Simulation summary

Formula & Symmetry & Case & Theory & Remark & Result & measured \\
\hline
Ba3CaCr4O12 & P1 & - & PBE+U & - & volume 12 Å³/atom & - \\
NbW$_2$MoC$_4$ & Pmm2 & - & DFT-PBEsol & - & density 11.94 g/cm³; mean distance to the nearest neighbour 2.179 Å; lattice constant a 2.919 Å; lattice constant b 5.670 Å; lattice constant c 5.082 Å; mean distance from the Mo site to its 6 nearest neighbours 2.195 Å & - \\
SnHfS$_4$ & Imma & - & DFT-PBE & - & mean electron mass 0.18 m_e & - \\
NbSi$_3$C$_4$ & P$\bar{4}$m2 & - & DFT-PBE & - & density of states within about 0.2 eV of the Fermi level 0.351 states/eV per atom & - \\
Ni$_2$LaDyC$_4$ & Amm2 & biaxially strained by +1.2% in the (001) plane & DFT-PBEsol & - & net moment 0.6 μB/atom & - \\
Cu$_5$In$_3$O$_4$ & C2 & - & DFT-r2SCAN & - & energy of formation -0.5 eV/atom & - \\
W3VS7Se & P3m1 & - & PBE+D3(BJ) & - & net moment 0.1 μB/atom & - \\
InCuCl$_4$ & C2/m & - & PBE+D3(BJ) & - & mean electron mass 0.55 m_e & - \\
α-Sn & Fd-3m & +0.5% biaxial strain in the (001) plane & DFT-PBE & - & density of states within about 0.2 eV of the Fermi level 0.089 states/eV per atom; energy relative to the unstrained cell 0.234 meV/atom; mean in-plane stress, positive in tension 0.255 GPa & - \\
IrMgP$_2$ & R3m & - & DFT (LDA) & doubtful: it includes the strain energy of another functional's geometry & energy of formation -0.1 eV/atom & - \\
GaP & R$\bar{3}$m & biaxially strained by +2% in the (11$\bar{2}$0) plane & DFT-PBEsol & - & energy relative to the unstrained cell 8.890 meV/atom; mean in-plane stress, positive in tension 3.429 GPa & - \\
CsCl-type LiPd & Pm$\bar{3}$m & biaxially strained by +2% in the (001) plane & DFT-PBEsol & without LO-TO splitting & top optical phonon 393 cm-1 & - \\
Si2CGe & P3m1 & +1% biaxial strain in the (10-10) plane & PET-OMAD-S (machine-learned potential) & - & volume 15 Å³/atom & - \\
MnBaSb$_2$ & I4/mmm & P = 8 GPa & DFT-HSE06 & - & net moment 0.0 μB/atom & - \\
PtIrGeSi & Pm & biaxially strained by +2.4% in the (001) plane & DFT-PBE & - & theoretical band gap 0.0 eV & - \\
NbTaNa$_2$O$_6$ & R3 & biaxially strained by -1% in the (0001) plane & MACE-MPA-0 (machine-learned potential) & - & volume 12 Å³/atom & - \\
TaSbO$_5$ & Pmma & - & HSE06@PBE & - & theoretical smallest direct gap 2.274 eV & - \\
δ-WN & P-6m2 & - & DFT (LDA) & - & density of states within about 0.2 eV of the Fermi level 0.481 states/eV per atom; mean Fermi velocity 7.393 10⁵ m/s & - \\
WSe2 & - & sheet, +2% biaxial strain in its plane & GFN1-xTB (tight binding) & - & lowest optical phonon at the zone centre (negative if imaginary) 176.7 cm⁻¹ & - \\
InTe & - & two-dimensional (2D) nanosheet & DFT-PBE & - & mean in-plane Young's modulus of the sheet 39.91 N/m & - \\
Ni$_3$Co$_2$Fe$_5$ & P2/m & uniaxially strained by -1% along [010] & DFT-PBE & - & density of states within about 0.2 eV of the Fermi level 0.959 states/eV per atom; spin polarisation near the Fermi level -36.15 %; largest spin moment on one atom 2.519 μB & - \\
Pb$_4$S$_3$Se & P4/mmm & - & DFT-PBEsol & - & volume 26 Å³/atom & - \\
M'-type TaYO$_4$ & - & P = 7.5 GPa & DFT-PBE & - & lattice constant a 5.093 Å; lattice constant b 5.383 Å; lattice constant c 5.277 Å; density 7.713 g/cm³; mean distance to the nearest neighbour 1.977 Å; shortest distance from Y to its first shell of neighbours 2.277 Å & TaYO4 (M' monoclinic, P2/c): a = 5.295, b = 5.46, c = 5.108 Å (300 K, P2/a setting, powder XRD, on the paper's own axes), density = 7.55 g/cm³ (lightly doped phosphor) \\
Sn$_2$SSe$_3$ & P$\bar{3}$m1 & (0001) biaxial strain, ε$_∥$ = +3%, ε$_⊥$ = 0 & PBE+D3(BJ) & doubtful & hole mass (harmonic mean over directions) 0.611 m_e & - \\